Simulation summary

[LDA] MgTe in P42/mnm, neutral Te vacancy, 32-atom cell, Mg-rich (remark: doubtful: it includes the strain energy of another functional's geometry): formation energy = 2.10 eV
[PET-OMat-S (machine-learned potential)] Pt2Ge in P31m, Sb substituting for Pt (10-fold site), 1 in 18: energy of substitution = 0.90 eV
[PBEsol] RhPtPd4 in C2/m, (001) surface, 4.2 Å film: work function φ = 5.40 eV
[r²SCAN] KH₄F₅ in C2/c, Ra dopant on a K site (Ra_{K}), 1 in 4: unit-cell edge length a = 8.931 Å, lattice parameter b = 13.37 Å, lattice constant c = 6.313 Å, average distance from the dopant site to its 8 nearest neighbors = 2.811 Å, change in average atomic volume = 7.507 %
[PET-OMat-S (machine-learned potential)] In₈As₃Sb₅ in Cm, Si dopant on an As site (Si_{As}) (site 2 of 3), 1 in 9: energy of substitution = 1.26 eV
[LDA] potassium chloride: volume = 28.0 Å³ per atom; vs experiment: volume 31.08 Å³/atom (298 K, diffraction)
[AM05] Y₂ScInN₄ in C2/m, neutral Y vacancy (V_{Y}) (site 2 of 2), 32-atom cell (remark: doubtful: the moment doesn't fit the electron count, so bands are partly filled on this k-mesh): total magnetic moment per cell = 2.59 Bohr magnetons, max. atomic spin moment m_s = 0.303 Bohr magnetons
[sX-LDA] SrCaTe₄ in P4/nbm: calculated band gap = 0.48 eV
[LDA] Pb₄Cd₂O₄BrCl₃ in P1: harmonic average of the effective mass of holes over crystal directions = 1.213 m_0
[HSE06] AuAlClBr₃, S dopant on a Br site (S_{Br}) (site 2 of 3) in a sheet, 1 in 18 (remark: doubtful): electron affinity (EA) = 5.83 eV
[HSE06] strontium orthogermanate in I4/mmm, neutral native Ge interstitial (Geᵢ), 35-atom cell, from the pure elements (remark: doubtful: it includes the strain energy of another functional's geometry): formation energy = 6.49 eV
[r²SCAN] CrFe₄Rh in F4̄3m, neutral Cr-on-Fe antisite (Cr_{Fe}), 24-atom cell (remark: doubtful): average outward relaxation of the first-neighbor shell around the defect = 0.003 Å, maximum host-atom displacement = 0.035 Å
[optPBE-vdW] BeCdZn₂S₄ in R3m, neutral Cu in an interstitial position (Cuᵢ), 32-atom cell, from the pure elements (remark: doubtful: it includes the strain energy of another functional's geometry): formation energy = 2.70 eV
[PBEsol] MgTeMoO6, sheet: ionization potential = 7.94 eV
[HSE06] HfAu₂In in Fm3̄m, Sn dopant on an In site (Sn_{In}), 1 in 8: D(E) averaged from about 0.4 eV below to about 0.4 eV above E_F = 0.286 states/eV per atom
[r²SCAN] 6H-barium ruthenate, Ca dopant on a Ba site (Ca_{Ba}) (site 2 of 2), 1 in 6: energy of substitution = 0.81 eV
[HSEsol] wolframite InTaO4 in P2/c, (001) surface, 7.8 Å film: ionization potential = 7.78 eV
[HSE06] K₂ZnSi₂O₆ in C222₁: unit-cell edge length a = 6.381 Å, lattice parameter b = 9.593 Å, lattice constant c = 10.45 Å; vs experiment: a = 6.298, b = 9.554, c = 10.45 Å (293 K, diffraction, on the paper's own axes)
[PBEsol] Cu2ZnSiS4 in Pc, Sb substituting for Si, 1 in 4: energy of substitution = 2.49 eV
[PET-MAD-S 1.6 (machine-learned potential)] Ta₃MoN₄ in P2/m, B dopant on a N site (B_{N}) (next to 1 Mo and 5 Ta), 1 in 16: energy of substitution = 1.45 eV
[PBEsol] TiW2 in Fd-3m, Zr substituting for Ti, 1 in 8: D(E) averaged from about 0.4 eV below to about 0.4 eV above E_F = 0.524 states/eV per atom
[SevenNet-0 (machine-learned potential)] WCo₂Ni in I4̄m2 (remark: without LO-TO splitting): highest Γ-point phonon frequency = 223 1/cm
[HSE06] MgTl₂SiTe₃Se in Cm: G_Hill = 10.84 GPa, Hill-averaged Young's modulus = 27.10 GPa, energy relative to the composition-weighted average of MgTl₂SiTe₄ and MgTl₂SiSe₄ in their I4̄2m forms = 2.650 meV per atom, ν_H = 0.250, longitudinal wave velocity of the polycrystalline aggregate = 2.311 km s⁻¹, polycrystalline transverse sound velocity = 1.334 km s⁻¹
[r2SCAN+SOC] Ag2HgSiSe3Te in Cm, (010) surface, 4.2 Å film: ionization potential = 5.46 eV
[HSE06] TaV₃Pt₄ in Fmm2: volume = 14.5 Å³ per atom
[r²SCAN] NiO₂F in C222₁, (110) face, 7.9 Å film: max. atomic spin moment m_s = 1.627 Bohr magnetons
[vdW-DF2] V2AlN in R-3m, neutral Al vacancy, 28-atom cell: D(E) averaged from about 0.4 eV below to about 0.4 eV above E_F = 0.950 states/eV per atom
[r²SCAN] Y5Ge3 in P63/mcm, Bi substituting for Y (8-fold site), 1 in 20: energy of substitution = 1.94 eV
[PBEsol] K2NaSbCl6 in R3, neutral Cl interstitial, 30-atom cell, from the pure elements: formation energy = 0.43 eV
[revTPSS] ZnO in Pm-3n, neutral O interstitial, 24-atom cell, Zn-rich (remark: doubtful: it includes the strain energy of another functional's geometry): formation energy = 4.05 eV
[r2SCAN+D3(BJ)-ATM] ZrTiTe₃ in P2₁/m, (010) face, 3.8 Å film: surface formation energy = 0.60 J m-2
[HISS] Zr₂V₃W in R3̄m, neutral Zr-on-vanadium antisite (Zr_{V}), 24-atom cell: D(E) averaged from about 0.4 eV below to about 0.4 eV above E_F = 1.082 states/eV per atom